{"compound": "antiperovskite Mg3NAs", "space_group": "Pm-3m", "system": "at 10 GPa", "method": "DFT-HSE06", "a-axis lattice constant [angstrom]": 4.077, "ρ [g/cc]": 3.965, "average nearest-neighbour interatomic distance [angstrom]": 2.208, "d_min(As–first shell) [angstrom]": 2.883, "longest center-to-vertex distance in the As coordination polyhedron [angstrom]": 2.883, "relative volume variation [%]": -8.381}
{"compound": "NaLi2O9", "space_group": "#44", "method": "MACE-MPA-0 (machine-learned potential)", "remark": "doubtful: it relaxed to a cell whose proportions differ from the given one's by over 8%", "min. optical phonon freq. at Γ (imag. as negative) [cm^-1]": 51.62}
{"compound": "CuGeF6", "space_group": "#2", "system": "-1.5% biaxial strain in (001), no Poisson relaxation", "method": "DFT-r2SCAN", "maximum spin magnetic moment on a single atom [Bohr magnetons]": 0.818, "E_strain [meV atom⁻¹]": 1.198, "direction-averaged in-plane stress σ_ip (positive for tension) [GPa]": -1.162}
{"compound": "Ga7AlN5As3", "space_group": "#156", "method": "DFT-PBEsol", "bulk modulus B_0 [GPa]": 116}
{"compound": "SrAg2P4", "space_group": "#139", "method": "WC", "density of states within about 0.2 eV of the Fermi energy [states/eV per atom]": 0.366}
{"compound": "Sr4PoS3", "space_group": "Pm-3m", "method": "optB88-vdW", "directionally averaged hole effective mass (harmonic mean) [m0]": 0.382, "shear modulus (VRH average) [GPa]": 29.20, "Young's modulus E in the Hill approximation [GPa]": 71.73, "highest Γ-point phonon frequency of the simulation cell [cm^-1]": 187.7, "mixing enthalpy with respect to Fm-3m SrPo and Fm-3m SrS [meV atom⁻¹]": 126.4, "Poisson's ratio (Hill)": 0.228}
{"compound": "AgInSn", "space_group": "#38", "method": "DFT-PBEsol", "bulk modulus B_0 [GPa]": 63}
{"compound": "Fr2AgAsCl6", "space_group": "#225", "system": "biaxial ε_∥ = +1.2%, (001) plane", "method": "DFT-PBEsol", "remark": "without LO-TO splitting", "highest optical phonon frequency at Γ [cm^-1]": 256}
{"compound": "Tl2PbI3Cl", "space_group": "#8", "method": "DFT-r2SCAN", "average volume per atom [A^3/atom]": 44.1}
{"compound": "CaPtCuGe2", "space_group": "#119", "method": "SevenNet-0 (machine-learned potential)", "formation energy per atom [eV/atom]": -0.58}
{"compound": "Hf3C2N", "space_group": "#164", "method": "r²SCAN+D3(BJ)-ATM", "density of states within about 0.2 eV of the Fermi energy [states/eV per atom]": 0.147}
{"compound": "Ag2VPO6", "space_group": "#12", "method": "DFT-r2SCAN", "a-axis lattice constant [angstrom]": 12.33, "lattice parameter b [angstrom]": 6.251, "lattice parameter c [angstrom]": 6.333, "ρ [g/cc]": 5.356, "average nearest-neighbour interatomic distance [angstrom]": 1.711, "β (conventional cell) [°]": 90.41, "experiment": "a = 12.431, b = 6.298, c = 6.3 Å (single crystal, single-crystal X-ray diffraction, on the paper's own axes)"}